DFT results

At the GGA-PBEsol level, TaNb$_2$Co$_6$Cu$_3$ [Immm] shows a volume of 12.0 Å3/atom.

According to r2SCAN+D3(BJ), cinnabar (HgS) [P3221] (-3% biaxial strain in the (10-10) plane) has a volume of 23.4 Å3/atom. Measurements on unstrained HgS (P3221) find a volume of 23.55 Å³/atom (diffraction).

According to MS-PBEl, calcium zirconate (CaZrO$_3$) [R-3] has a volume of 14.1 Å3/atom. Measurements on CaZrO3 (Pm-3m) find a volume of 12.99 Å³/atom (diffraction).

According to SG4, LaPdTe [P-6m2] has a volume of 24.3 Å3/atom.

According to HSE, Sc2InN3 [C2/m] has a volume of 11.7 Å3/atom.

According to HSE, yttrium dicarbide (YC$_2$) [Fmmm] has a volume of 13.8 Å3/atom. When YC2 (I4/mmm) is measured, the volume is 13.95 Å³/atom (diffraction).

According to r²SCAN, HfTi$_2$C$_3$ [P-3m1] (at 10 GPa) has a volume of 12.5 Å3/atom.

At the OFR2 level, Ti2Ru3IrAl2 [P4/mmm] shows a volume of 13.8 Å3/atom.